DFT results

1. Hf3Mo3CN5 (P2/m): r2SCAN+rVV10 cell volume per atom 10.9 Å3/atom
2. HfO2 (P4_2/nmc), -1.6% axial strain in the [100] direction: vdW-DF2 calculated minimum vertical band gap 4.527 eV; vs measured: unstrained HfO2 (monoclinic, P21/c): smallest direct gap 5.61 eV (powder, 300 K, diffuse reflectance)
3. Pb2SSe, ultrathin sheet, biaxially strained in plane by +1.5%: WC (remark: doubtful) electron affinity χ 3.28 eV
4. IrAg2CuAl2 (P-4m2), at 8 GPa: LAK average DOS within approximately ±0.2 eV of the Fermi level 0.294 states/eV per atom
5. α-Na2MoO4, +2% isotropic strain within the (001) plane: r²SCAN lowest optical phonon frequency at Γ (imaginary shown as negative) 111.0 1/cm, mean electronic dielectric constant ε_∞ 2.772, orientationally averaged refractive index in the long-wavelength limit 1.665, birefringence Δn (n_e − n_o) -0.012; vs measured: unstrained Na2MoO4 (Fd-3m): refractive index 1.714 (powder, at 589 nm, grain immersion)
6. FeNi2Se4 (Fd-3m): LDA cell volume per atom 16.3 Å3/atom
7. Ca2CdSnF8 (P4mm): PBE+D3(BJ) density ρ 4.253 g cm⁻³, avg. NN distance r_NN 2.239 Å, a-axis length 4.344 Å, c-axis length 9.588 Å, mean bond length between the Cd site and its 5 nearest neighbours 2.177 Å
8. Li2CuSb (Fm-3m): PBE ΔE_f -0.30 eV atom⁻¹
9. GaAl5N6 (R32): MACE-MPA-0+D3(BJ) (machine-learned potential) Hill-averaged shear modulus G_H 117.7 GPa, VRH-averaged elastic modulus E 301.2 GPa, elastic modulus C11 396.4 GPa, elastic modulus C12 237.3 GPa, elastic modulus C13 148.2 GPa, elastic modulus C33 267.8 GPa
10. InGaAlP3 (P3m1), +2% isotropic strain within the (0001) plane: PBEsol electron effective mass m* 0.12 m₀
11. α-SnCN2H5I3 (Amm2), +3% axial strain in the [010] direction: r²SCAN a-axis length 6.460 Å, unit cell dimension b 9.038 Å, c-axis length 8.922 Å, density ρ 3.471 g cm⁻³, avg. NN distance r_NN 1.689 Å, shortest Sn nearest-neighbour distance 2.967 Å; vs measured: SnCN2H5I3 (Amm2): a = 6.329, b = 8.955, c = 8.946 Å (340 K, diffraction, on the paper's own axes)
12. CdI2, ultrathin sheet: PBE ionization potential 6.41 eV